[MACE-MPA-0 (machine-learned potential)] KLaSi2O6 (Fm-3m, cubic): K0 = 216 GPa
[DFT-PBEsol] TaNb2Pd3 (P4/mmm, tetragonal): average volume per atom = 15.8 Å³ per atom
[DFT-HSE06] 15R-SiC, +0.8% uniaxial strain along [11-20]: average volume per atom = 10.3 Å³ per atom [expt.: unstrained SiC (P3m1): volume = 10.33 Å³/atom (diffraction)]
[PET-MAD-S 1.6 (machine-learned potential)] BaSr2Pb3S6 (C2/m, monoclinic): average volume per atom = 28.2 Å³ per atom
[DFT-r2SCAN] Sn2SiC (P3m1, trigonal) (remark: without LO-TO splitting): highest-frequency Γ mode without LO–TO splitting = 544 cm-1
[DFT (LDA)] PbSn2SSe2 (P-3m1, trigonal) (remark: doubtful: it includes the strain energy of another functional's geometry): enthalpy of formation = -0.47 eV atom⁻¹
[MS0] ScIr2CuB2 (Cmmm, orthorhombic) (remark: doubtful: it includes the strain energy of another functional's geometry): enthalpy of formation = -0.40 eV atom⁻¹
[DFT-PBEsol] NiCu4 (I4/m, tetragonal), +2.4% biaxial strain in the (001) plane: average volume per atom = 11.2 Å³ per atom
[MACE-MPA-0 (machine-learned potential)] Cu2ZrTe3 (C2/m, monoclinic), at 8 GPa: average volume per atom = 22.0 Å³ per atom
[DFT-PBEsol] V3Mo3Sb2 (R32, rhombohedral): K0 = 218 GPa
[r2SCAN+rVV10] GeBi2Se4 (R-3m, rhombohedral): electron band mass = 0.17 m₀
[DFT-PBEsol] Cu2InAlS4 (I-42m): electron band mass = 0.13 m₀
[PET-OMAD-S (machine-learned potential)] GaAl3N4 (Amm2, orthorhombic), -1% biaxial strain in the (001) plane: orientation-averaged phonon thermal conductivity at 300 K = 125.2 W/(m K), mean κ_lat of the monoisotopic crystal at T = 300 K = 131.1 W/(m K)
[DFT-HSE06] TiRh2Ge2 (I4/mmm, tetragonal), +1% biaxial strain in the (001) plane: calculated band gap = 0.00 eV
[DFT-r2SCAN] Be2Sn2PAs3 (C2, monoclinic) (remark: without LO-TO splitting): highest-frequency Γ mode without LO–TO splitting = 542 cm-1
[DFT-PBEsol] Zr2VC3 (P-3m1, trigonal): lowest optical phonon frequency at Γ (imaginary shown as negative) = 159.2 cm-1, ρph(300 K) in the ab plane = 74.97 μΩ·cm, phonon-limited electrical resistivity ρc at 300 K = 47.61 μΩ·cm, λep = 0.743, electron mean free path at 300 K = 2.351 nm
[DFT-PBEsol] NbVMo2 (P4/mmm, tetragonal): Debye temperature from elastic constants = 408.9 K
[DFT-r2SCAN] Cs3KAuCl3 (P4/mmm, tetragonal): electron band mass = 0.88 m₀
[TM] MgIn2S4 (P-42m, tetragonal): average volume per atom = 24.5 Å³ per atom [expt.: MgIn2S4 (Fd-3m): volume = 21.80 Å³/atom (diffraction)]
[SCAN+rVV10] HfTiN2O (I4mm, tetragonal) (remark: doubtful): electron band mass = 0.35 m₀
[DFT-HSE06] MoN2F4 (P-1, triclinic), -1.6% uniaxial strain along [100]: calculated band gap = 2.14 eV
[DFT-HSE06] GaMoO4F (P4/nmm, tetragonal), at 12 GPa: calculated band gap = 4.72 eV
[DFT-PBEsol] Rb4ClBr3 (Pm-3m, cubic), -2.4% uniaxial strain along [110]: average volume per atom = 38.6 Å³ per atom
[PET-MAD-S 1.6 (machine-learned potential)] Bi2GeO5 (Cmc21), +1% biaxial strain in the (001) plane: average volume per atom = 15.0 Å³ per atom [expt.: unstrained Bi2GeO5 (Cmc21): volume = 14.46 Å³/atom (diffraction)]
[BEEF-vdW] SrCaAu2Zn2 (P-3m1): enthalpy of formation = -0.60 eV atom⁻¹
[DFT-HSE06] ZrTaFe2 (P4/mmm, tetragonal), on the lattice of ZrTaRu2: density of electronic states g(E) within roughly 0.2 eV on either side of the Fermi level = 0.605 states/eV per atom, spin polarisation near the Fermi level = -28.28 %, maximum spin magnetic moment on a single atom = 2.806 μB
[DFT-PBEsol] Nb3Co2Cu (P-3m1, trigonal), +2% uniaxial strain along [11-20]: lowest optical phonon frequency at Γ (imaginary shown as negative) = 104.9 cm-1
[MACE-MPA-0 (machine-learned potential)] Pd2In3 (P-3m1, trigonal), +2.4% uniaxial strain along [0001]: lowest optical phonon frequency at Γ (imaginary shown as negative) = 78.72 cm-1
[DFT-HSE06] Li6AsO5I (F-43m, cubic): calculated lowest direct band-gap energy E_dir = 5.422 eV, reciprocal of the direction-averaged inverse hole effective mass = 2.544 m₀
[DFT-r2SCAN] Ag2HgGeSe3Te (Cm, monoclinic), at 2 GPa: average volume per atom = 26.5 Å³ per atom
[DFT-PBEsol] MgSn2 (R-3m): K0 = 42 GPa
[DFT (LDA)] half-Heusler HfIrBi: longitudinal wave velocity of the polycrystalline aggregate = 3.994 km/s, polycrystalline transverse sound velocity = 2.005 km/s, Debye temperature from elastic constants = 242.3 K